crystal & space group & system & method & remark & calculated Eg (direct) [eV] & experiment \\
\hline
SrNiF6(11-20) slab & R-3m & 3.6 Å slab & PBEsol+U & - & 1.782 & - \\
ordered Cd0.5Zn0.5S(110) slab & Pmc21 & 6.8 Å slab & HISS & - & 3.413 & - \\
Mg2SeI2 & P-3m1 & isolated sheet, 3 monolayers & SCAN+rVV10 & - & 3.600 & - \\
Pb3Se2Te(110) slab & P2/m & 11.4 Å slab & DFT-HSE06 & - & 0.969 & - \\
tetragonal rutile tin dioxide(101) slab & - & 10.7 Å slab & TASK & - & 1.989 & bulk SnO2 (P42/mnm): band gap 3.6 eV (bulk) \\
ordered Mg0.4Cd0.6Te & Imm2 & - & DFT (LDA) & - & 1.097 & Mg0.4Cd0.6Te (alloy, F-43m): band gap 2.35 eV (film, 5 K) \\
ScSe2(001) slab & C2/m & 5.2 Å slab & HISS & - & 2.509 & - \\
Ca2CdI6 & C2/m & sheet, 2 layers & HISS & - & 4.154 & - \\
ordered Ga0.25Al0.75P0.5Sb0.5(010) slab & Cm & 6.2 Å slab & HISS & - & 1.087 & - \\
ordered HgSe0.5Te0.5(110) slab & I-42d & 6.7 Å slab & HSEsol & - & 1.316 & - \\
CsLiSnCl6(11-20) slab & P312 & 13.0 Å slab & DFT-HSE06 & - & 2.996 & - \\
CsInBr3(10-10) slab & R-3 & 9.4 Å slab & DFT-HSE06 & - & 1.976 & - \\
LiYF4 & I41/a & (001) surface, 10.7 Å film & optB88-vdW & - & 7.103 & bulk LiYF4 (scheelite, I41/a): band gap 10.0 eV \\
BaAgF5 & P-1 & - & DFT-HSE06 & - & 3.657 & - \\
ordered Cd0.6Zn0.4Se0.2Te0.8(11-20) slab & R3m & 4.4 Å slab & DFT-HSE06 & - & 2.856 & - \\
SrSb2 & P21/m & (110) surface, 6.4 Å film & r²SCAN+SOC & - & 0.315 & - \\
SrB2C2(100) slab & P4/mbm & 13.5 Å slab & DFT-HSE06 & - & 1.343 & - \\
BaAuBiSe3 & P21/m & - & TASK & - & 1.410 & - \\
SbSeCl & R-3m & isolated sheet, 2 monolayers & LDA (VWN) & - & 1.477 & - \\
Hg2ZnS3 & Cmc21 & (010) surface, 10.5 Å film & DFT-HSE06 & - & 1.789 & - \\
ordered Cd0.2Zn0.8S0.4Se0.6(11-20) slab & R3m & 4.0 Å slab & DFT-r2SCAN & - & 2.833 & - \\
Ba2OsH6(111) slab & Fm-3m & 4.6 Å slab & DFT-HSE06 & - & 2.314 & - \\
ThNF (thorium nitride fluoride) & R-3m & (10-10) facet, 4.6 Å slab & r²SCAN+SOC & - & 1.437 & bulk ThNF (R-3m): band gap 3.0 eV (approximate experimental value) \\
ordered InP0.75As0.25(11-20) slab & P3m1 & 10.5 Å slab & PBEsol+D3(BJ) & - & 1.169 & - \\
Ba2SeTe & P4/mmm & - & HISS+SOC & - & 2.447 & - \\
MgCdSSe & Pmc21 & (010) surface, 14.4 Å film & r²SCAN+D4 & - & 2.284 & - \\
CdSnS2(10-10) slab & P63mc & 14.1 Å slab & DFT-HSE06 & doubtful: the cells may differ in a second way, such as a distortion that only some of them made, so their differences needn't come from the stated change & 1.751 & - \\
rock-salt GaN & Fm-3m & - & EV93 & - & 2.836 & GaN (wurtzite, P63mc): band gap 3.4 eV (optical) \\
SrSn2Se3 & Pmc21 & - & DFT-r2SCAN & - & 0.548 & - \\
Ti3AsSe3 & P63/m & (0001) surface, 7.0 Å film & DFT-r2SCAN & doubtful: the gap is so narrow that the bands may be crossed or inverted & 0.101 & - \\
CdO (cadmium oxide) & P63/mmc & (10-11) facet, 8.2 Å slab & sX-LDA & - & 1.515 & bulk CdO (Fm-3m): smallest direct gap 2.28 eV \\
ullmannite-type IrSbSe(001) slab & - & 12.4 Å slab & GW (G0W0 from r²SCAN) & - & 1.097 & - \\